DFT results

| crystal | space group | functional | V/N [Å^3/atom] | measured |
|---|---|---|---|---|
| Al2O(P2O7) | Imm2 | r2SCAN meta-GGA | 19.4 | Al2O(P2O7) (P3121): volume 12.89 Å³/atom (diffraction) |
| rhombohedral Cr2GaNaO4 | R3m, rhombohedral | r²SCAN+U | 11.2 | - |